{"formula": "tetragonal TaRu", "case": "(1 1 2) surface plane", "xc": "r2SCAN", "surface energy per unit area [J/m^2]": 2.45}
{"formula": "Pd7Ag", "sg": "Fm-3m, no. 225", "xc": "r2SCAN", "net magnetization [μ_B/atom]": 0.25}
{"formula": "chalcopyrite CdSiSb2", "xc": "the study of doping limits (r²SCAN, against HSE06's band edges)", "n-type doping limit below the conduction band minimum [eV]": 0.19, "p-type Fermi level limit above E_v [eV]": -0.05, "lesser of the p-type doping limit above E_V and the n-type doping limit below E_C [eV]": -0.05}
{"formula": "HoGa", "sg": "Pm-3m", "xc": "r2SCAN", "minimum site-exchange energy of two unlike atoms [eV]": 2.28}
{"formula": "HfZr3N", "sg": "Pmn21", "case": "neutral N vacancy, N-rich", "xc": "r2SCAN", "defect formation enthalpy ΔH_f [eV]": 4.32}
{"formula": "Ca2AlSnSi2O9F", "sg": "P1, no. 1", "xc": "r2SCAN", "rigidity modulus [GPa]": 69, "Young's modulus of elasticity [GPa]": 175}
{"formula": "chalcopyrite BeSnAs2", "xc": "r2SCAN", "optical dielectric constant calculated with r2SCAN": 11.41}
{"formula": "Ti3Ge", "sg": "I-4, no. 82", "case": "(1 1 0) surface plane", "xc": "r2SCAN", "remark": "on (110), with the saddle 0.28 eV below the gas", "kinetic barrier to dissociative adsorption of H2 gas with the r2SCAN meta-GGA [eV]": 0}
{"formula": "La2ReO5", "sg": "I4/m, no. 87", "xc": "r²SCAN+rVV10", "K_0 [GPa]": 149}
{"formula": "orthorhombic antiperovskite Ba3SiO", "case": "start: r²SCAN", "xc": "G0W0@r²SCAN", "lowest direct r2SCAN+G0W0 bandgap [eV]": 0.79, "E_g,dir − E_g (G0W0 on r2SCAN) [eV]": 0.00}
{"formula": "monoclinic GaTe", "sg": "C2/m, no. 12", "case": "start: r²SCAN", "xc": "G0W0@r²SCAN", "lowest direct r2SCAN+G0W0 bandgap [eV]": 1.62, "E_g,dir − E_g (G0W0 on r2SCAN) [eV]": 0.00, "expt.": "band gap = 1.66 eV (layered, 300 K)"}
{"formula": "Ni5Ga6", "sg": "Immm, no. 71", "xc": "r2SCAN", "crystal elongation from the Wulff construction": 1, "particle flatness (Wulff model)": 1.01, "surface area fraction of the dominant form on the equilibrium crystal shape [%]": 45, "Wulff-averaged surface energy [J/m^2]": 1.279, "formation energy of a 5 nm nanoparticle [eV per atom]": -0.241, "sphericity (Wulff construction)": 0.94}
{"formula": "CaPdSi", "sg": "P21/c", "case": "compare: mixture", "xc": "LDA against the same mixture relaxed again", "LDA decomposition energy (compound minus competing-phase mixture) [meV/atom]": 0.0}
{"formula": "La3PtSn3", "sg": "C2/m, no. 12", "case": "(1 0 -1) surface plane", "xc": "r2SCAN", "E_vac − E_F [eV]": 3.04}
{"formula": "Cu5Au6In", "sg": "P2/m, no. 10", "xc": "r2SCAN", "net magnetization [μ_B/atom]": 0.00}
{"formula": "monoclinic double perovskite Sr2SmNbO6", "xc": "r2SCAN", "remark": "4f moments left out", "net magnetization [μ_B/atom]": 0.00}
{"formula": "Cu3NbSe2S2", "sg": "Cmm2, no. 35", "xc": "the study of doping limits (r²SCAN, against HSE06's band edges)", "n-type doping limit below the conduction band minimum [eV]": 0.50, "p-type Fermi level limit above E_v [eV]": -0.30, "max(n-type doping limit below CBM, p-type doping limit above VBM) [eV]": 0.50}
{"formula": "SrMg2Ga2N4", "sg": "C2/m, no. 12", "xc": "HSE06", "E_form [eV per atom]": -0.69}
{"formula": "ZrGe", "sg": "Pnma, no. 62", "case": "(2 1 0) surface plane", "xc": "r2SCAN", "surface energy per unit area [J/m^2]": 1.21}
{"formula": "Hf3NbO", "sg": "Pm-3m, no. 221", "case": "(1 0 0) surface plane", "xc": "r2SCAN", "surface energy per unit area [J/m^2]": 1.87}
{"formula": "Rb5V3O10", "sg": "P41212, no. 92", "xc": "r²SCAN+U", "K_0 [GPa]": 31}
{"formula": "TiV5C3", "sg": "C2/m, no. 12", "xc": "r2SCAN", "mean atomic volume [Å3/atom]": 11.3}
{"formula": "Na4Sn2Si3O12", "sg": "R-3c, no. 167", "xc": "r2SCAN", "E_form [eV per atom]": -2.44}
{"formula": "BiMg2O4", "sg": "Pmna, no. 53", "xc": "HSE06", "theoretical VBM–CBM gap [eV]": 1.97}
{"formula": "perite (PbBiO2Cl)", "xc": "r²SCAN+rVV10", "mean atomic volume [Å3/atom]": 19.3, "expt.": "volume = 19.49 Å³/atom (diffraction)"}
{"formula": "LaRh3B2", "sg": "P6/mmm, no. 191", "xc": "PBEsol", "net magnetization [μ_B/atom]": 0.00}
{"formula": "BiSe2", "sg": "C2/m", "xc": "QSGW", "theoretical VBM–CBM gap [eV]": 1.43}
{"formula": "Sr4TiN4", "sg": "P-1, no. 2", "xc": "r2SCAN", "mean atomic volume [Å3/atom]": 18.4}
{"formula": "Zn3BeS4", "sg": "I-42m, no. 121", "xc": "r2SCAN", "remark": "no self-trapped carrier was found", "STH binding energy [eV]": 0.00}
{"formula": "La3Pd2Cu3", "sg": "P-62m", "xc": "r2SCAN", "theoretical VBM–CBM gap [eV]": 0.00}
{"formula": "Sc4InN3", "sg": "P63/mmc, no. 194", "case": "(0001) surface plane", "xc": "RPBE", "remark": "on the Sc side of (0001), nearest to Sc", "E_a(H2(g) dissociative adsorption, RPBE) [eV]": 0.185, "DFT-RPBE transition state energy for dissociative chemisorption of H2 [eV]": 0.19}
{"formula": "MnCoAl5", "sg": "Cmcm, no. 63", "xc": "r2SCAN", "rigidity modulus [GPa]": 79, "Young's modulus of elasticity [GPa]": 194}